sodium lanthanum titanium oxide (NaLaTi2O6) (P4/mmm, No. 123), (110) in-plane biaxial strain of +1% by PET-OMat-S+D3(BJ) (machine-learned potential) => volume 11.9 Å³/atom
barium strontium titanium oxide (BaSrTi2O6) (R3m, No. 160) by DFT-PBE => volume 12.9 Å³/atom
niobium arsenide (NbAs) (I4_1md, No. 109) by DFT-PBE => volume 17.9 Å³/atom [expt.: volume = 17.39 Å³/atom (diffraction)]
lead zinc bismuth iodide (PbZnBiI) (P-6m2, No. 187) by DFT (LDA) => volume 31.4 Å³/atom
Mg2TiGeO6 (R3, No. 146), (10-10) in-plane biaxial strain of -1.6% by rigid-ion Morse (force field) => volume 10.0 Å³/atom
La2Co2O3Se2 (I4/mmm), spins ferromagnetic by DFT-PBEsol => volume 16.0 Å³/atom [expt.: La2Co2O3Se2 (I4/mmm): volume = 16.73 Å³/atom (10 K, diffraction)]
Co (I4/mmm, No. 139) by DFT-PBE => volume 11.0 Å³/atom [expt.: Co (Fm-3m): volume = 11.13 Å³/atom (diffraction)]
ZrCo6Ge3Si3 (P-6m2, No. 187), (0001) in-plane biaxial strain of -1% by SevenNet-l3i5 (machine-learned potential) => volume 12.5 Å³/atom